With r²SCAN+D3(BJ)-ATM, we obtain for B2 VRu in Pm-3m, #221 (+2% biaxial strain in the (110) plane) a V/N of 13.5 Å³ per atom. Experimentally, unstrained VRu (Pm-3m) has a volume of 13.50 Å³/atom (diffraction).
With PET-OMAD-S (machine-learned potential), we obtain for rhombohedral magnesium mercury telluride (MgHg6Te7) in R3m, #160 a V/N of 34.5 Å³ per atom.
With r2SCAN, we obtain for TaPtAl in F-43m (-3.6% uniaxial strain along [110]) a V/N of 18.1 Å³ per atom.
With PBEsol, we obtain for triclinic MgGaAlSeS2Te in P1, #1 (+0.8% biaxial strain in the (001) plane) a V/N of 25.0 Å³ per atom.
Calculations on LaPdGaAl in R3m with PET-OMAD-S (machine-learned potential) yield a V/N of 21.0 Å³ per atom.
Calculations on monoclinic MgCuAl4 intermetallic in C2/m, #12 with PBEsol yield a V/N of 16.0 Å³ per atom.
With SG4, we obtain for rhombohedral ruthenium platinum nickel silicide (RuPtNiSi3) in R3m, #160 a V/N of 14.4 Å³ per atom.
With LDA, we obtain for monoclinic SnTeS4 in P2/m, #10 a V/N of 22.4 Å³ per atom.
Calculations on monoclinic MoCu intermetallic in P21/m, #11 with r2SCAN yield a V/N of 13.6 Å³ per atom.
With HSE06, we obtain for tetragonal Zn3TeN4 in I-42m, #121 a V/N of 12.6 Å³ per atom.
With PBEsol, we obtain for orthorhombic Nb2Sn intermetallic in Cmmm, #65 a V/N of 18.5 Å³ per atom.
Calculations on trigonal NaGeO6I in P312, #149 (-3% biaxial strain in the (0001) plane) with r2SCAN yield a V/N of 12.0 Å³ per atom.
With rSCAN, we obtain for hexagonal Mo4ZnGeC2 in P-6m2, #187 a V/N of 13.2 Å³ per atom.
Calculations on tetragonal indium phosphate in I41/amd, #141 with PET-OMAD-S (machine-learned potential) yield a V/N of 11.1 Å³ per atom. As measured, InPO4 (Cmcm) has a volume of 11.75 Å³/atom (diffraction).
Calculations on monoclinic BaCuBSe3 in C2/m, #12 (at 6 GPa) with PBEsol yield a V/N of 20.5 Å³ per atom.
With r2SCAN, we obtain for rhombohedral PbHg3SeTe3 in R3m, #160 a V/N of 36.6 Å³ per atom.
Calculations on orthorhombic iridium platinum silicide (IrPtSi2) in Pmc21, #26 with vdW-DF-cx yield a V/N of 14.8 Å³ per atom.
With MEAM (force field), we obtain for trigonal Co5Pd intermetallic in P-3m1, #164 a V/N of 11.8 Å³ per atom.
With r²SCAN+D4, we obtain for InGaAl4N3P3 in Cm a V/N of 15.7 Å³ per atom.
Calculations on monoclinic K4AuI2Cl in P2/m, #10 with r²SCAN+D3(BJ)-ATM+SOC yield a V/N of 38.1 Å³ per atom.
Calculations on tetragonal YIrGa5 intermetallic in P4/mmm, #123 with MS2 yield a V/N of 17.8 Å³ per atom.
Calculations on orthorhombic indium aluminum phosphide (InAlP2) in Pmn21, #31 with r²SCAN+D3(BJ)+SOC yield a V/N of 22.7 Å³ per atom.
With EAM (force field), we obtain for orthorhombic TiPt5 intermetallic in Cmmm, #65 a V/N of 15.3 Å³ per atom.
Calculations on spinel MgTi2O4 (-1% uniaxial strain along [001]) with r²SCAN-L yield a V/N of 10.8 Å³ per atom.